DFT results

We ran r2SCAN meta-GGA on SnPbGe₄ (space group Imm2) (applied [010]–[100] shear of +6.75%) and found that its mean distance to the nearest neighbour is 2.548 Å, its shortest distance from Sn to its first shell of neighbours is 2.658 Å and its longest distance from Sn to its first shell of neighbours is 2.857 Å.
When Cs₃Li₂Cl₅ (space group Imm2) (in the Cs₃Li₂Br₅ lattice) is calculated with DFT (PBEsol) (remark: without LO-TO splitting), the highest zone-center phonon is 365 cm⁻¹.
We ran DFT (PBEsol) on KGaSi (space group P6̄m2) and found that its theoretical smallest direct gap is 0.626 eV.
We ran rVV10 on ZrTe (space group P4/nmm) (under biaxial strain of -1.2% in the (001) plane) and found that its lowest optical phonon at the zone centre (negative if imaginary) is 70.10 cm⁻¹.
When WAs2 (space group P6422) is calculated with HISS (remark: without LO-TO splitting), the highest zone-center phonon is 257 cm⁻¹.
We ran HSEsol on Cd4STe3 (space group R3m) and found that its volume is 31.5 Å³ per atom.
When MgPb4TeS3Se (space group Cm) is calculated with DFT (PBEsol), the formation energy is -0.63 eV per atom.
When rutile GeO₂ (+1.6% strain applied along the [001] axis) is calculated with HSE06 hybrid DFT, the theoretical band gap is 3.51 eV. In the lab, unstrained GeO2 (rutile, P42/mnm) shows an optical gap of 5.35 eV (direct-allowed transition).
When CsCdTlCl₆ (space group P312) is calculated with r2SCAN meta-GGA, the volume is 34.9 Å³ per atom.
When Zr₂Ti₂Ru (space group R3̄m) is calculated with r²SCAN+rVV10, the density of states within about 0.2 eV of the Fermi level is 0.669 states/eV per atom.
When Ca₂Pt₅AuAl₄ (space group Cmmm) (-0.75% strain applied along the [001] axis) is calculated with CHGNet 0.3.0 (machine-learned potential), the volume is 18.4 Å³ per atom.
When AlPS₄ (space group P222) is calculated with HSE06+D3(BJ), the theoretical smallest direct gap is 3.945 eV.
When CsLi₂TeI (space group I4mm) is calculated with r2SCAN meta-GGA, the electron effective mass is 0.44 electron masses.
We ran DFT (PBEsol) on Sr₅CaAg₄In₂ (space group C2/m) (remark: without LO-TO splitting) and found that its highest zone-center phonon is 168 cm⁻¹.
We ran r²SCAN+rVV10 on CaLa₂Te₃ (space group P3̄m1) and found that its formation energy is -1.86 eV per atom.
When Mg2Cd3Te5 (space group I-4m2) (+2.4% uniaxial strain along [100]) is calculated with r2SCAN meta-GGA, the lattice constant c is 31.90 Å, the density is 4.871 g/cm³, the mean distance to the nearest neighbour is 2.819 Å, the shortest distance from Cd to its first shell of neighbours is 2.839 Å, the longest distance from Cd to its first shell of neighbours is 2.855 Å and the mean transverse strain is -0.832 %.
When Heusler HfPd₂Sn (space group Fm3̄m) is calculated with RPA@r²SCAN, the formation energy is -0.77 eV per atom.
We ran HSE06 hybrid DFT on K₆Au₄BrCl (space group I4/mmm) and found that its theoretical band gap is 0.48 eV.
When SrPdAs (space group P6₃/mmc) is calculated with r2SCAN meta-GGA, the density is 6.272 g/cm³, the mean distance to the nearest neighbour is 2.760 Å, the lattice constant a is 4.280 Å, the lattice constant c is 8.975 Å and the mean distance from the Pd site to its 3 nearest neighbours is 2.471 Å. In the lab, it shows a = 4.242, c = 9.01 Å (295 K, powder XRD).
We ran LAK on CdPbS₂ (space group P4/mmm) and found that its density of states within about 0.2 eV of the Fermi level is 0.077 states/eV per atom.
We ran DFT (PBEsol) on CsCl₃ (space group R3̄m) and found that its volume is 31.0 Å³ per atom.
When LaScSb (space group I4/mmm) is calculated with DFT (PBEsol), the lowest optical phonon at the zone centre (negative if imaginary) is 70.37 cm⁻¹.
When SrCaRh₄Sn₄ (space group Cmmm) is calculated with HSE06 hybrid DFT, the lowest optical phonon at the zone centre (negative if imaginary) is 54.66 cm⁻¹.
When Zn₅CdTe₆ (space group P31m) is calculated with DFT (PBEsol), the lowest optical phonon at the zone centre (negative if imaginary) is 36.71 cm⁻¹.
When BaAlAu₂Zn (space group I4̄m2) is calculated with r2SCAN meta-GGA, the formation energy is -0.60 eV per atom.
When Li2LaScTe4 (space group P2/m) is calculated with mTASK, the hole mass (harmonic mean over directions) is 0.567 m_e.
When Ag₂CaSiSSe₃ (space group Cm) is calculated with r²SCAN+SOC (remark: doubtful: it includes the strain energy of another functional's geometry), the formation energy is -0.83 eV per atom.
We ran MACE-MPA-0+D3(BJ) (machine-learned potential) on Hf₃S₄Se₂ (space group P31m) and found that its formation energy is -1.60 eV per atom.
When Mn₇Pd (space group Im3̄m) is calculated with PET-OMat-S (machine-learned potential), the volume is 13.3 Å³ per atom.
We ran HSE06 hybrid DFT on CuGeBi (space group F4̄3m) and found that its volume is 21.9 Å³ per atom.
When CsRb₂WO₃F₃ (space group R3) is calculated with PET-OMat-S (machine-learned potential), the elastic constant C44 is 14.86 GPa, the highest zone-centre vibration of the computed cell is 852.4 cm⁻¹, the energy of mixing from Rb3WO3F3 and Cs3WO3F3 in the R3 structure is -6.054 meV/atom, the Poisson's ratio (Hill average) is 0.304, the longitudinal speed of sound in a polycrystal is 3.167 km/s and the transverse speed of sound in a polycrystal is 1.680 km/s.
When LiCu2Ge (space group Fm-3m) is calculated with r2SCAN meta-GGA, the volume is 12.4 Å³ per atom. When LiCu2Ge (Fm-3m) is measured, the volume is 12.78 Å³/atom (diffraction).